Calculated properties

N1 Ni4 in P-43m / revTPSS / electronic DOS in a window of about ±0.2 eV centered on the Fermi energy: 0.921 states/eV per atom
ordered Cs0.5K0.5Cl in R-3m, 2 GPa / PBEsol / atomic volume: 32 Å³ per atom
GaAlN2 in Cm / PBE / theoretical lowest direct bandgap: 2.965 eV
ordered Ga0.25Al0.75As in Cm, Cm ordering, 46% unlike pairs / HSE06 (remark: doubtful: it includes the strain energy of another functional's geometry) / relative energy vs. the Cm ordering with 42% heteroatomic pairs: 0.098 meV/atom
Cd6 Hg2 Mg1 Te10 Zn1 in Pm / PBE (remark: doubtful: the gap is so narrow that the bands may be inverted) / electron effective mass m*: 0.03 m_0
MgZnO2 in R-3m, -0.75% uniaxial strain along [0001] / PBE+U+D3(BJ)-ATM / energy difference ΔE with respect to the unstrained lattice: 0.495 meV/atom / σ (uniaxial, tension positive): -2.079 GPa
InYAlN3 in P21 / PET-OMat-S+D3(BJ) (machine-learned potential) / Hill shear modulus: 52.81 GPa / Young's modulus (Voigt–Reuss–Hill average): 140.9 GPa / ν_H: 0.334 / polycrystalline longitudinal sound velocity: 6.324 km/s / transverse wave speed c_T in a polycrystalline solid: 3.155 km/s / θ_D from the mean sound velocity: 434.9 K
C12 Mn5 Pr8 in C2/m / PBE / atomic volume: 17 Å³ per atom
SrZrRu6Si4 in P6/mmm / PBEsol / ΔE_f: -0.4 eV atom⁻¹
rutile IrO2, biaxially strained by +1.5% in the (110) plane, cell otherwise fixed / MACE-MPA-0 (machine-learned potential) (remark: without LO-TO splitting) / top zone-centre optical mode: 631 1/cm [measured: unstrained IrO2 (rutile, P42/mnm): highest zone-centre phonon 752 cm⁻¹ (Raman scattering)]
Ge1 O6 Sr1 Te1 in P312 / LDA / theoretical electronic band gap: 3.2 eV
Ba3 Hf2 O12 Sr1 Zr2 in I4mm / PBE (remark: doubtful) / harmonic mean of the directional hole effective masses: 1.204 m_0
Ag1 Cl6 Cs2 Y1 in Fm-3m / PBE / lowest optical-branch frequency at the BZ center (negative for an imaginary mode): 13.93 1/cm / average high-frequency dielectric constant: 3.081 / orientationally averaged refractive index in the long-wavelength limit: 1.755 / birefringence Δn (n_e − n_o): 0.000
rocksalt HfN in Fm-3m, biaxially strained by -2.4% in the (001) plane / PBEsol / lowest optical-branch frequency at the BZ center (negative for an imaginary mode): 483.6 1/cm
Al1 B2 N2 P1 in Imm2 / SevenNet-l3i5 (machine-learned potential) / atomic volume: 14 Å³ per atom
orthorhombic PtSi in Pnma, +0.5% uniaxial strain along [100] / PBEsol / electronic DOS in a window of about ±0.2 eV centered on the Fermi energy: 0.234 states/eV per atom / energy difference ΔE with respect to the unstrained lattice: 0.247 meV/atom / σ (uniaxial, tension positive): 1.080 GPa
O6 Pb2 Sn1 Ti1 in R3m, uniaxial strain ∥ [0001]: +1.6% / PBE / average Poisson strain: -0.278 %
B1 In1 N2 in P-4m2, uniaxial strain ∥ [110]: +0.5% / LDA / lowest optical-branch frequency at the BZ center (negative for an imaginary mode): 253.2 1/cm
GeBi2S2Te2 in I-4m2 / rSCAN (remark: doubtful: it includes the strain energy of another functional's geometry) / ΔE_f: -0.1 eV atom⁻¹
Au1 Rb1 in Pm-3m / PBEsol+SOC (remark: doubtful: the gap is so narrow that the bands may be crossed or inverted) / theoretical electronic band gap: 0.1 eV
S4 Sn1 Ti1 in Imma, [010], [001] shear strain component = +1.8% / AM05 / energy difference ΔE with respect to the unstrained lattice: 0.683 meV/atom / σ_shear: 0.562 GPa
Ca1 In1 in I4/mmm / PET-OMat-S (machine-learned potential) / atomic volume: 29 Å³ per atom
ordered Sc0.8Al0.2N in Immm, biaxially strained by +2.4% in the (010) plane / PBEsol (remark: doubtful: the gap is so narrow that the bands may be crossed or inverted) / theoretical lowest direct bandgap: 0.592 eV
Hf1 O6 Sr2 Ti1 in Amm2, [001], [100] shear strain component = +3% / PBE / energy difference ΔE with respect to the unstrained lattice: 2.944 meV/atom / σ_shear: 2.349 GPa
Hf1 O6 Sr2 Zr1 in P4mm / HSE06@PBE / theoretical electronic band gap: 5.4 eV
C2 Na2 Pd1 in P-3m1, biaxially strained by +2.4% in the (0001) plane, cell otherwise fixed / WC / energy difference ΔE with respect to the unstrained lattice: 4.382 meV/atom / average in-plane stress (σ_xx + σ_yy)/2 (tensile > 0): 1.543 GPa
As1 B4 N3 in P-6m2 / PBE+D3(BJ) / mass per unit volume: 2.911 g/cm3 / mean nearest-neighbour distance: 1.621 Å / lattice parameter a: 2.807 Å / c: 13.39 Å / mean distance between the arsenic site and the 3 closest atoms: 1.621 Å
Ge1 N4 Si2 in Pm, biaxially strained by -2.4% in the (100) plane, cell otherwise fixed / HSE06@PBE / theoretical lowest direct bandgap: 5.378 eV
Hf2Zr3O10 in R-3m / SevenNet-l3i5 (machine-learned potential) / incompressibility: 238 GPa
Bi2 S1 Se1 Te1, two-dimensional crystal / LDA / harmonic mean of the directional hole effective masses: 0.580 m_0
Al1 Nb1 O6 Pb2 in Pmm2 / SevenNet-l3i5 (machine-learned potential) / lowest optical-branch frequency at the BZ center (negative for an imaginary mode): -34.82 1/cm
Ca1 Mg1 O1 S1 in Cm / HSE06@PBE (remark: doubtful: the cells may differ in a second way, such as a distortion that only some of them made, so their differences needn't come from the stated change) / theoretical electronic band gap: 4.0 eV